Task: estimate the evGW0@PBEsol result for ZrSe2 [R-3m].
Answer: computed smallest valence-to-conduction band gap at the same k-point 2.149 eV
Experimentally, ZrSe2 (P-3m1) has a smallest direct gap of 1.61 eV.

Task: estimate the DFT-PBEsol result for C1 F1 O3 Rb1 Sr1 [P-6m2, #187].
Answer: computed smallest valence-to-conduction band gap at the same k-point 4.219 eV

Task: estimate the rMGGAC result for ZnIr2Te4 [Fd-3m].
Answer: computed smallest valence-to-conduction band gap at the same k-point 1.380 eV

Q: What does DFT-PBEsol give for AgInSTe [I212121]?
A: The computed smallest valence-to-conduction band gap at the same k-point is 0.148 eV.

Q: What does hybrid DFT (HSE06) give for Pb7 Sn1 Te8 [P4/mmm, #123]?
A: The computed smallest valence-to-conduction band gap at the same k-point is 0.794 eV.

Task: estimate the MGGAC result for CsLiSe [P-6m2].
Answer: computed smallest valence-to-conduction band gap at the same k-point 3.336 eV

Q: What does hybrid DFT (HSE06) give for perovskite KZnF3 [Pm-3m]?
A: The computed smallest valence-to-conduction band gap at the same k-point is 8.072 eV.

Task: estimate the hybrid DFT (HSE06) result for Co1 F1 K2 O2 [P-3m1, #164].
Answer: computed smallest valence-to-conduction band gap at the same k-point 4.244 eV, G_VRH 66.31 GPa, Hill-averaged Young's modulus 164.1 GPa, C11 208.6 GPa, C12 49.17 GPa and C13 51.30 GPa

Task: estimate the DFT-PBEsol result for Na1 O9 Rb2 Ta3 [P-3m1, #164] (in the K2NaTa3O9 lattice).
Answer: computed smallest valence-to-conduction band gap at the same k-point 2.376 eV

Q: What does hybrid DFT (HSE06) give for KCu3O2 [P-3m1]?
A: The computed smallest valence-to-conduction band gap at the same k-point is 2.839 eV.

Task: estimate the hybrid DFT (HSE06) result for Cs1 H4 In1 [F-43m, #216].
Answer: computed smallest valence-to-conduction band gap at the same k-point 5.448 eV, orientationally averaged effective hole mass (harmonic average) 1.263 m0, G_VRH 3.95 GPa, Hill-averaged Young's modulus 9.86 GPa, C11 14.19 GPa and C12 2.71 GPa

Task: estimate the hybrid DFT (HSE06) result for Bi1 P1 Si1 Zn1 [I212121, #24].
Answer: computed smallest valence-to-conduction band gap at the same k-point 0.545 eV and orientationally averaged effective hole mass (harmonic average) 0.114 m0